How well do first-principles methods describe BaZnSbF (P4/nmm)?

Volume
- calculated, PBEsol: 23.29 Å³/atom
- calculated, LAK: 25.23 Å³/atom
- calculated, HSE06: 24.4 Å³/atom
- calculated, r²SCAN+rVV10: 23.69 Å³/atom
- calculated, PBE: 24.7 Å³/atom
- calculated, SevenNet-0 (machine-learned potential): 24.52 Å³/atom
- calculated, PET-OMAD-S (machine-learned potential): 23.38 Å³/atom
- calculated, PET-MAD-S 1.6 (machine-learned potential): 24.07 Å³/atom
- calculated, PBEsol+D3(BJ): 22.35 Å³/atom
- calculated, LDA: 22.46 Å³/atom
- calculated, PET-MAD-S 1.6+D3(BJ) (machine-learned potential): 23.59 Å³/atom
- calculated, vdW-DF-C09: 22.91 Å³/atom
- calculated, r²SCAN: 24.2 Å³/atom
- experiment: 24.08 Å³/atom (293 K, diffraction)

Lattice constant a
- calculated, r²SCAN: 4.447 Å
- calculated, PBEsol: 4.403 Å
- calculated, PBE: 4.482 Å
- experiment: 4.438 Å (powder)
- experiment: 4.436 Å (295 K, powder XRD)

Lattice constant c
- calculated, r²SCAN: 9.621 Å
- calculated, PBE: 9.839 Å
- calculated, PBEsol: 9.611 Å
- experiment: 9.779 Å (293 K, diffraction)